Calculated properties

According to r2SCAN, InScY2Na4S8 in C2/m, #12 ((100)-plane biaxial strain: +1%) has a median energy of the optical transitions of 6.193 eV, an energy relative to the unstrained cell of 1.396 meV/atom and a mean in-plane stress, positive in tension of 1.080 GPa.

At the HSE06 level, Al2Ga5InAs8 in C2, #5 (pressurized to 4.5 GPa) shows a volume of 22 Å³ per atom.

According to r2SCAN, VNa2CsSe4 in I-42m, #121 has a bulk modulus of 20 GPa.

At the r2SCAN level, Nb5WC3N3 in P3m1 (-0.75% biaxial strain in the (10-10) plane) shows a volume of 11 Å³ per atom.

At the TASK level, C3S2 in Cmce (remark: doubtful) shows a hole mass (harmonic mean over directions) of 1.088 m_e.

As measured, PbZr0.5Ti0.5O3 (alloy, P4mm) has a refractive index of 2.54 (film, ellipsometry at 633 nm). At the GW (G0W0@HSE06) level, PZT 50/50 in P4/mmm, #123 shows an onset of strong absorption (10 per μm) of 4.634 eV, a reflectance at 589 nm of 17.83 %, a refractive index at 589 nm of 2.462, an extinction coefficient at 589 nm of 0.000, a refractive index at 193 nm of 2.941 and an extinction coefficient at 193 nm of 1.439.

At the SOGGA level, Ni2Pt3Co2 in I4mm, #107 (uniaxially strained by -1.2% along [110]) shows a magnetic moment of 0.9 μB per atom.

Experimentally, CrB2 (P6/mmm) has a band gap of 0 eV (a metal, no gap). According to PBEsol+SOC, chromium diboride in Cmmm, #65 (parallel spin alignment) has a calculated band gap of 0.0 eV.

At the r2SCAN level, Al2Te3 in I41md shows a volume of 36 Å³ per atom.

At the r2SCAN level, GaInPSb in P222_1, #17 ((001)-plane biaxial strain: +1%) shows a longest distance from Sb to its first shell of neighbours of 2.765 Å and a strain normal to the (001) plane of -0.946 %.

According to PBEsol+SOC, Cs2NpBr6 in Fm-3m (remark: not the ground state) has a magnetic moment of 0.3 μB per atom.

According to r2SCAN, Al7GaP2As6 in Pm, #6 has a lattice constant a of 6.887 Å, a lattice constant b of 3.978 Å, a lattice constant c of 13.19 Å, a density of 3.595 g/cm³, a mean distance to the nearest neighbour of 2.417 Å and a β of the conventional cell of 100.0 °.

At the PBEsol level, Ta3TiMn8Ga4 in Pm-3m (on the lattice of Ta3TiMn8Al4) shows a mean distance to the nearest neighbour of 2.560 Å and a mean distance from the Ga site to its 8 nearest neighbours of 2.566 Å.

According to PBEsol, anti-NiAs-type niobium mononitride (shear strain of +1.12% between the [0001] and [1-100] directions) has a density of states within about 0.2 eV of the Fermi level of 0.206 states/eV per atom, a mean Fermi velocity of 4.703 10⁵ m/s, an energy relative to the unstrained cell of 0.866 meV/atom and a shear stress of 2.376 GPa.

According to r2SCAN, WSbS5 in C2/c, #15 has a density of 4.754 g/cm³, a mean distance to the nearest neighbour of 2.385 Å, a lattice constant a of 6.910 Å, a lattice constant b of 11.53 Å, a lattice constant c of 8.842 Å and a β of the conventional cell of 112.5 °.

According to LDA, Bi4P2Se3 in P-3m1 has a calculated band gap of 0.3 eV.

At the r²SCAN+D3(BJ) level, C4H10Te in P1, #1 shows an electron effective mass of 0.78 electron masses.

At the PBEsol level, FeRuSr2Se6 in C2/m, #12 (remark: not the ground state) shows a density of states within about 0.2 eV of the Fermi level of 0.860 states/eV per atom, a spin polarisation near the Fermi level of -17.68 % and a largest spin moment on one atom of 2.983 μB.

At the r2SCAN level, Co2B in I4/mcm (+1.2% biaxial strain in the (001) plane) (remark: doubtful) shows an orbital moment of the most magnetic element of 0.037 μB, an energy relative to the unstrained cell of 3.847 meV/atom and a mean in-plane stress, positive in tension of 5.364 GPa.

According to HSE06, VTa2HfO8 in C222, #21 (pressurized to 9 GPa) has a magnetic moment of 0.2 μB per atom.

At the optB86b-vdW level, In2BiTe in P4/mmm shows a volume of 30 Å³ per atom.

According to HSE06+D3, tungsten disulphide in P-6m2, #187 (pressurized to 1 GPa) has a change in volume of -2.637 %.

According to AM05, CuNb13O33 in C2/m (+4.5% biaxial strain in the (100) plane, other dimensions held) has a calculated smallest direct gap of 1.230 eV.

At the PBEsol level, AlB2-type molybdenum diboride shows an elastic constant C13 of 246.4 GPa, an elastic constant C33 of 410.9 GPa, an elastic constant C44 of 156.2 GPa, a Poisson's ratio (Hill average) of 0.278, a longitudinal speed of sound in a polycrystal of 8.492 km/s and a transverse speed of sound in a polycrystal of 4.709 km/s.